| formula | symmetry | system | lab value | theory | calculated bandgap [eV] |
|---|---|---|---|---|---|
| wurtzite ZnTe | - | +3% biaxial strain in the (0001) plane, other dimensions held | ZnTe (P63mc): band gap = 2.3 eV (nanostructure, micro-photoluminescence of single nanowires at room temperature) | DFT-LDA | 0.85 |
| AuCoIn2Sn6 | C2 | - | - | r2SCAN meta-GGA | 0.00 |
| SiSnGe2O8 | P2/m | - | - | DFT (PBEsol) | 1.72 |
| LaCuSTe | P21/c | +1.5% biaxial strain in the (010) plane, other dimensions held | - | PBE+D3 | 0.43 |
| Li2SnN2 | P-3m1 | +1.5% uniaxial strain along [0001], other dimensions held | - | AM05 | 2.01 |
| ilmenite MgSnO3 | - | - | MgSnO3 (phase not stated): optical gap = 3.38 eV (film, direct allowed, spray-deposited from 1:1 Mg:Sn solution, annealed at 500 C, Tauc plot) | HSE06+D3(BJ) | 4.45 |
| melilite-type Ba2ZnGe2O7 | - | - | - | PBE0@PBE | 5.90 |
| Sc2SeTe2 | - | atomically thin sheet | - | DFT (PBEsol) | 0.55 |
| ordered Ta0.5Nb0.5N | P-6 | +3% uniaxial strain along [0001] | - | DFT (PBEsol) | 0.00 |
| cubic perovskite SrSnO3 | - | at 5 GPa | SrSnO3 (Pnma) at ambient pressure: band gap = 4.0 eV (approximate value) | PBE0 | 4.32 |
| ordered GaP0.4As0.6 | Imm2 | - | GaP0.4As0.6 (alloy, F-43m): band gap = 1.91 eV (300 K) | WC | 0.85 |
| Al2GaNP2 | P3m1 | at 4.5 GPa | - | WC | 0.00 |
| cubic SrTiO3 | Pm-3m | +1.6% biaxial strain in the (110) plane | unstrained SrTiO3 (cubic perovskite, Pm-3m): band gap = 3.2 eV | GW (G0W0 from PBE) | 3.14 |
| ordered In0.25Ga0.5Al0.25As | Pm | +1.6% uniaxial strain along [010] | - | HSE06@PBE | 1.20 |
| ScB2As3 | P-3m1 | - | - | PBE+D3(BJ) | 0.00 |
| cubic perovskite RbZnF3 | - | +1.5% biaxial strain in the (111) plane | - | GW (G0W0 from PBE) | 6.73 |